Calculations on NbWV2O8 (P2/m) with DFT (PBEsol) yield a magnetic moment of 0.34 μB per atom.
Calculations on HfSnGe4Si2O16 (Cm) (ε_biax = -3% in the (100) plane, all other strains zero) with DFT (PBEsol) yield an energy relative to the unstrained cell of 40.54 meV/atom and a mean in-plane stress, positive in tension of -23.11 GPa.
With PBEsol+D3(BJ), we obtain for BaAlGa (P-6m2) an elastic constant C13 of 20.26 GPa, an elastic constant C33 of 63.65 GPa, an elastic constant C44 of 27.75 GPa, a Poisson's ratio (Hill average) of 0.241, a longitudinal speed of sound in a polycrystal of 4.123 km/s and a transverse speed of sound in a polycrystal of 2.409 km/s.
Calculations on Zr2GeSiO8 (P-4m2) (biaxially strained by +3% in the (100) plane) with DFT-LDA yield an electron effective mass of 0.78 electron masses.
Calculations on Ga2NAs (C2/m) with DFT (PBE) yield a calculated band gap of 0.00 eV.
Calculations on ZnSnO2 (P4mm) with DFT-LDA yield a formation energy of -1.42 eV per atom.
Calculations on GaHF2 (P4/mmm) with DFT-LDA yield a volume of 12.0 Å³ per atom.
With r2SCAN meta-GGA, we obtain for Li3Ag3Sn2 (Pmm2) (biaxially strained by -1% in the (001) plane) a density of states within about 0.2 eV of the Fermi level of 0.253 states/eV per atom, an energy relative to the unstrained cell of 1.110 meV/atom and a mean in-plane stress, positive in tension of -0.992 GPa.
Calculations on Al2AsSb (R3m) with optB88-vdW yield a bulk modulus of 56 GPa.
In the lab, CuGaO2 (delafossite) shows an optical gap of 3.6 eV (direct absorption edge). Calculations on CuGaO2 (R3m) with HSEsol yield a calculated band gap of 0.00 eV.
Calculations on Al2PSb (R3m) (biaxially strained by -1.6% in the (0001) plane) with DFT (PBEsol) yield a lattice constant a of 4.041 Å, a lattice constant c of 20.42 Å, a density of 3.566 g/cm³, a mean distance to the nearest neighbour of 2.437 Å, a shortest distance from P to its first shell of neighbours of 2.369 Å and a longest distance from P to its first shell of neighbours of 2.435 Å.
Calculations on Co3Ni2Si10 (Immm) with DFT (PBEsol) yield a volume of 12.6 Å³ per atom.
Calculations on Cu3Au-type PdCu3 (biaxially strained by +1% in the (001) plane) with DFT-LDA (remark: doubtful) yield a mean Fermi velocity of 7.069 10⁵ m/s.
With r2SCAN meta-GGA, we obtain for cubic lead zirconate a Poisson's ratio (Hill average) of 0.286, a longitudinal speed of sound in a polycrystal of 5.980 km/s, a transverse speed of sound in a polycrystal of 3.276 km/s and an elastic Debye temperature of 446.8 K.
Calculations on LuPtSn (P-62m) (lattice parameters set to LaPtSn values) with DFT (PBE) yield a density of states within about 0.2 eV of the Fermi level of 0.429 states/eV per atom.
Calculations on LaYAl2O6 (I-42m) (at 1.5 gigapascals) with r2SCAN meta-GGA yield a volume of 10.4 Å³ per atom.
Calculations on SnGeSi4 (Imm2) with HSE06@PBE yield a calculated smallest direct gap of 0.838 eV.
Calculations on Mn3SeO6 (R3) (lattice parameters set to Mn3TeO6 values) with LAK yield a magnetic moment of 0.70 μB per atom.
Calculations on TaNbP2 (Imm2) with DFT (PBE) yield a shear modulus (Hill average) of 113.1 GPa, a Young's modulus (Hill average) of 284.9 GPa, a Poisson's ratio (Hill average) of 0.259, a longitudinal speed of sound in a polycrystal of 6.306 km/s, a transverse speed of sound in a polycrystal of 3.596 km/s and an elastic Debye temperature of 472.8 K.
Measurements on AlGaO3 (alloy, R-3c) find a band gap of 6.45 eV (film, XPS energy-loss onset). Calculations on AlGaO3 (R3c) (-1% biaxial strain in the (11-20) plane) with PBE+D3 yield a calculated smallest direct gap of 3.777 eV.
Calculations on LuSF (R-3m) with WC yield a formation energy of -3.03 eV per atom.
As measured, SnO (tetragonal, P4/nmm) has a density of 6.45 g/cm³ (298 K). With rev-vdW-DF2, we obtain for tin monoxide (F-43m) a density of 5.550 g/cm³, a mean distance to the nearest neighbour of 2.357 Å, a lattice constant a of 5.443 Å and a shortest distance from Sn to another atom of 2.357 Å.
With DFT (PBE), we obtain for cubic perovskite rubidium cadmium chloride (lattice parameters set to CsCdCl3 values) a mean distance to the nearest neighbour of 2.878 Å and a mean distance from the Rb site to its 12 nearest neighbours of 3.758 Å.
When CuZn (Pm-3m) is measured, the volume is 12.77 Å³/atom (diffraction). With DFT-LDA, we obtain for β-brass (CuZn) (Pm-3m) a volume of 11.8 Å³ per atom.
Calculations on LiLaZrTiO6 (P2/m) with r2SCAN meta-GGA (remark: without LO-TO splitting) yield a highest zone-center phonon of 797 cm⁻¹.
In experiments on YNi (Pnma), a = 7.12 Å (single crystal, single-crystal rotation and Weissenberg X-ray photographs, on the paper's own axes). Calculations on FeB-type YNi (Pnma) (at 2.5 GPa) with DFT (PBEsol) yield a lattice constant a of 6.905 Å, a lattice constant b of 4.091 Å, a lattice constant c of 5.314 Å, a density of 6.531 g/cm³, a mean distance to the nearest neighbour of 2.648 Å and a shortest distance from Y to its first shell of neighbours of 2.801 Å.
With WC, we obtain for LiBi (P4/mmm) a volume of 23.4 Å³ per atom.
With MACE-MPA-0 (machine-learned potential), we obtain for Ba2Ti2O5S (Pmm2) a formation energy of -2.83 eV per atom.
Calculations on Sb2S (Cmce) (at 6 gigapascals) with DFT (PBEsol) yield a longest distance from Sb to its first shell of neighbours of 3.110 Å and a change in volume of -9.863 %.
With DFT (PBE), we obtain for Ni2PAs (Amm2) (-1.5% biaxial strain in the (001) plane) a calculated band gap of 0.00 eV.
With PET-OMat-S (machine-learned potential), we obtain for Ti2N2O (Cmc21) (ε_[100] = -3%, uniaxial) an energy relative to the unstrained cell of 4.497 meV/atom and a uniaxial stress, positive in tension of -2.833 GPa.
With DFT (PBEsol), we obtain for SnSiO4 (P21/c) (at 2 GPa) a longest distance from Sn to its first shell of neighbours of 2.088 Å and a change in volume of -0.890 %.